Simulation summary

At the HSE06 hybrid DFT level, NaLiTeS3 [P21/c] shows a computed energy gap of 2.29 eV. According to r2SCAN+rVV10, HgTe [Pnnm] has a shear modulus μ of 11 GPa and a modulus of elasticity of 30 GPa. As measured, HgTe (F-43m) has a shear modulus of 14.6 GPa (290 K, Hill average from single-crystal stiffnesses) and a Young's modulus of 39.4 GPa (290 K, Hill average from single-crystal stiffnesses). At the HSE06 hybrid DFT level, H-type La₂Si₂O₇ [P1̄] shows an enthalpy of formation of -3.34 eV atom⁻¹. According to an estimate of Ce³⁺'s light (PBEsol ΔSCF and a learned potential's force constants, scaled to measurement), CaLaAlSiN₄ [P2₁] has an est. Ce(III) 5d-to-4f transition energy in emission of 2.11 eV. At the r2SCAN meta-GGA level, a (110) slab of BeGaAlGeN₄ [I4̄] shows a surface energy γ of 3.52 J/m². According to r2SCAN meta-GGA, Hf2Nb2Si4Sb2TeS [P4mm] has a mean atomic volume of 18.8 A^3/atom. According to r2SCAN+rVV10, Cs₂Ni₃In₅ [P6/mmm] has a mean atomic volume of 34.3 A^3/atom. At the r2SCAN meta-GGA level, Pt5AlSi [P4/mmm] shows a K0 of 237 GPa. At the r2SCAN meta-GGA level, MgAl₃PTe₄ [P1] shows a ρ of 4.04 g/cm³, an E_hull (compound itself excluded from the hull) of 38 meV per atom and an E_coh of 3.46 eV atom⁻¹. According to HSE06 hybrid DFT, KY₃H₂F₈ [F4̄3m] has a computed energy gap of 6.62 eV. At the r2SCAN+U level, CaNi3O6 [P6322] shows a largest site-resolved magnetic moment of 1.67 μ_B, a saturation magnetisation μ_0M_s of 0.00 T and an energy by which FM order is favored over the best competing order of -4 meV per magnetic atom. At the r2SCAN meta-GGA level, a (103) slab of Ba₂Sc₃Sn₂O₂ [I4/mmm] shows a surface energy γ of 0.75 J/m². At the r2SCAN meta-GGA level, MoPd₂₅Sn₆ [Pm3̄m] shows a shear modulus μ of 61 GPa and a modulus of elasticity of 163 GPa. According to r2SCAN+rVV10, Rb₂CO₃ [P2₁/c] has a stabilisation energy of the self-trapped hole relative to the delocalised hole of 0.83 eV and a hole polaron level depth (ε_pol − E_VBM) of 1.75 eV. At the r2SCAN+D4 level, cubic GeS [Fm3̄m] shows a mean atomic volume of 19.4 A^3/atom. Measurements on GeS (Pnma) find a volume of 20.48 Å³/atom (diffraction). At the r2SCAN meta-GGA level, CaLaAlTiO₆ [Pc] shows an enthalpy of formation of -3.52 eV atom⁻¹. According to r2SCAN meta-GGA, a (100) slab of CrNb₂O₃ [P4/mmm] has a surface energy γ of 1.30 J/m². At the r2SCAN meta-GGA level, Hf6BiTe [P4/mmm] shows a computed energy gap of 0.00 eV. At the r2SCAN+rVV10 level, Rb6SbTe5O11F7 [P-1] shows a ρ of 4.54 g/cm³, an E_hull (compound itself excluded from the hull) of 13 meV per atom and an E_coh of 3.85 eV atom⁻¹. At the r2SCAN meta-GGA level, Bi₁₆Ti₁₄RuWO₅₆ [C2] shows an enthalpy of formation of -2.30 eV atom⁻¹. According to r2SCAN+rVV10, Y₃ZrN₄ [Cmmm] has a ρ of 6.25 g/cm³, an E_hull (compound itself excluded from the hull) of 6 meV per atom, an E_coh of 6.82 eV atom⁻¹ and a DOS at the Fermi level of 0.15 per eV per atom. At the r2SCAN meta-GGA level, KZr₂S₃ [P3̄m1] shows a magnetic moment per atom of 0.00 Bohr magnetons per atom. At the r2SCAN meta-GGA level, Mn₂B [P3̄m1] shows a computed energy gap of 0.00 eV. When Mn2B (phase not stated) is measured, the band gap is 0 eV (a metal, no gap). According to HSE06 hybrid DFT, AgCuTh₂N₂Se₂ [Pccm] has a mean atomic volume of 19.1 A^3/atom.